Simulation summary

compound & space group & system & functional & remark & result & experiment \\
\hline
tetragonal TiRu2RhAl2 & P4mm & - & PBEsol & - & density of states within about 0.2 eV of the Fermi level 0.340 states/eV per atom & - \\
orthorhombic Zr2Ga3 & Cmcm & - & r2SCAN & - & density of states within about 0.2 eV of the Fermi level 0.399 states/eV per atom & - \\
rhombohedral B4N2PSb & R3m & - & rev-vdW-DF2 & - & density of states within about 0.2 eV of the Fermi level 0.156 states/eV per atom & - \\
orthorhombic In2CuSb & Amm2 & - & HSE12s & doubtful & density of states within about 0.2 eV of the Fermi level 0.263 states/eV per atom & - \\
RhAlCu2 & Pmm2 & - & optB88-vdW & - & density of states within about 0.2 eV of the Fermi level 0.413 states/eV per atom & - \\
cubic LaAu4Ag & F-43m & - & OFR2 & - & density of states within about 0.2 eV of the Fermi level 0.534 states/eV per atom & - \\
rhombohedral MgPt4Ga3 & R-3m & P = 8 GPa & PBEsol & - & density of states within about 0.2 eV of the Fermi level 0.287 states/eV per atom & - \\
cubic perovskite SrNbO3 & - & - & TPSS & - & density of states within about 0.2 eV of the Fermi level 0.241 states/eV per atom & - \\
rhombohedral Mn2O3 (manganic oxide) & R-3 & - & PBEsol+SOC & - & density of states within about 0.2 eV of the Fermi level 0.615 states/eV per atom; largest spin moment on one atom 2.383 μB; largest orbital moment on one atom, in size 0.003 μB & Mn2O3 (Pbca): ordered moment = 3.1 μB (for Mn, 2 K, neutron powder diffraction) \\
Ba2PdNiSb2 & P-6m2 & - & HSE12 & - & density of states within about 0.2 eV of the Fermi level 0.309 states/eV per atom; spin polarisation near the Fermi level -53.79 %; largest spin moment on one atom 1.006 μB & - \\
tetragonal La2Pd2Sn & P4/mbm & lattice fixed to that of U2Pd2Sn & PBEsol & - & density of states within about 0.2 eV of the Fermi level 0.613 states/eV per atom & - \\
tetragonal Mg5NiIn & P4/mmm & +1.5% (001) biaxial strain & WC & - & density of states within about 0.2 eV of the Fermi level 0.397 states/eV per atom & - \\
Cs2TaI6 & P-3m1 & - & PBEsol & - & density of states within about 0.2 eV of the Fermi level 0.874 states/eV per atom & - \\
orthorhombic NbWMo2Rh2 & Imm2 & - & r2SCAN+rVV10 & - & density of states within about 0.2 eV of the Fermi level 0.829 states/eV per atom & - \\
D019 Ti3Sn & - & uniaxially strained by +0.75% along [0001] & r2SCAN & doubtful: the average over energy may be far from the value at the Fermi level itself, and can even change the other way & density of states within about 0.2 eV of the Fermi level 1.039 states/eV per atom & - \\
LaGa2 & Fd-3m & - & HSE06 & - & density of states within about 0.2 eV of the Fermi level 0.507 states/eV per atom & - \\